First-principles data

nickel monosilicide (space group Pmmn); r2SCAN; DOS near EF (about ±0.2 eV) 0.255 states/eV per atom; average Fermi velocity 6.160 10⁵ m/s
WMoGeSi3 (space group Cm), +4.5% uniaxial strain along [100]; MS2; DOS near EF (about ±0.2 eV) 0.164 states/eV per atom
Ni (space group Fm-3m); PBE; DOS near EF (about ±0.2 eV) 1.588 states/eV per atom; average Fermi velocity 2.962 10⁵ m/s; DOS spin polarization near EF -78.97 %; maximum site-projected spin moment 0.680 μB; vs expt.: ordered moment 0.62 μB (for Ni, neutron scattering)
V3BiSb (space group R-3m), (0001) plane strained biaxially by +1%; r2SCAN; DOS near EF (about ±0.2 eV) 1.019 states/eV per atom; strain energy Es 2.491 meV per atom; mean biaxial stress (tension positive) 2.036 GPa
L10 iron platinum, (001) plane strained biaxially by -0.8%; PBE; DOS near EF (about ±0.2 eV) 0.643 states/eV per atom; average Fermi velocity 5.121 10⁵ m/s; DOS spin polarization near EF -39.64 %; maximum site-projected spin moment 2.904 μB; strain energy Es 1.695 meV per atom; mean biaxial stress (tension positive) -2.648 GPa; vs expt.: FePt (P4/mmm): ordered moment 2.8 μB (for Fe, by neutron diffraction, on a bulk sample)
TiSSe (space group P3m1); r2SCAN; DOS near EF (about ±0.2 eV) 0.178 states/eV per atom; average Fermi velocity 3.553 10⁵ m/s
Au2PbHfO4 (space group P-3m1); PBEsol (remark: doubtful); DOS near EF (about ±0.2 eV) 0.175 states/eV per atom
Ti3Co3GeSi2 (space group P-6), -1.2% [1-100] uniaxial strain; PBE; DOS near EF (about ±0.2 eV) 0.702 states/eV per atom
CoMn (space group R-3m), +2.4% shear deformation between [11-20] and [0001]; PBEsol; DOS near EF (about ±0.2 eV) 1.683 states/eV per atom; average Fermi velocity 3.183 10⁵ m/s
Ti2ZrMoSi4 (space group Pm), +2.4% uniaxial strain along [100]; LDA; DOS near EF (about ±0.2 eV) 0.515 states/eV per atom; strain energy Es 7.104 meV per atom; uniaxial stress (tension positive) 6.408 GPa
HfW2MoN4 (space group P-3m1), +2.4% biaxial strain in the (11-20) plane, other dimensions held; PBE; DOS near EF (about ±0.2 eV) 0.383 states/eV per atom
PrN (space group Fm-3m); r2SCAN; DOS near EF (about ±0.2 eV) 3.240 states/eV per atom; average Fermi velocity 0.500 10⁵ m/s; DOS spin polarization near EF 96.44 %; maximum site-projected spin moment 1.763 μB
NiAs-type chromium monotelluride (space group P6_3/mmc), (11-20) plane strained biaxially by +1.2%; BLYP; DOS near EF (about ±0.2 eV) 0.735 states/eV per atom; DOS spin polarization near EF 35.48 %; maximum site-projected spin moment 3.315 μB; vs expt.: unstrained CrTe (NiAs type, P63/mmc): ordered moment 2.45 μB (for Cr)
AgCu2Sn (space group Pmm2), -1.5% [001] uniaxial strain; PBEsol (remark: doubtful); DOS near EF (about ±0.2 eV) 0.275 states/eV per atom
InVNAs (space group P3m1); LDA; DOS near EF (about ±0.2 eV) 0.855 states/eV per atom; maximum site-projected spin moment 0.000 μB; DOS spin polarization near EF 36.81 %
ScP2S4Cl (space group P4/mmm); SCAN; DOS near EF (about ±0.2 eV) 0.263 states/eV per atom
Hf2Ti2VN5 (space group I4/mmm), -1% biaxial strain in the (001) plane; PBE; DOS near EF (about ±0.2 eV) 0.463 states/eV per atom
VPtS2Se2, sheet, on the lattice of VSnS2Se2; PBE; DOS near EF (about ±0.2 eV) 0.366 states/eV per atom; DOS spin polarization near EF 80.54 %; maximum site-projected spin moment 1.164 μB
B19 WIr, +2.25% shear deformation between [001] and [010]; LAK; DOS near EF (about ±0.2 eV) 0.576 states/eV per atom; average Fermi velocity 5.925 10⁵ m/s
ordered MoTaSe1.5Te2.5, nanosheet; PBE+D3(BJ); DOS near EF (about ±0.2 eV) 0.421 states/eV per atom
ordered Zr0.5Ti0.5Ge (space group Pmn2_1); vdW-DF-C09; DOS near EF (about ±0.2 eV) 0.284 states/eV per atom
fluorite-type AuIn2; r2SCAN; DOS near EF (about ±0.2 eV) 0.335 states/eV per atom; average Fermi velocity 11.89 10⁵ m/s; VRH shear modulus G 22.45 GPa; Young's modulus (Voigt–Reuss–Hill average) 60.80 GPa; elastic stiffness constant C11 93.82 GPa; elastic stiffness constant C12 57.14 GPa
germanium carbide (space group P6_3/mmc); PBEsol; DOS near EF (about ±0.2 eV) 0.264 states/eV per atom; average Fermi velocity 6.728 10⁵ m/s; ΔE relative to Cm 533.8 meV per atom
B2NSb (space group R3m); PBE; DOS near EF (about ±0.2 eV) 0.185 states/eV per atom; average Fermi velocity 4.006 10⁵ m/s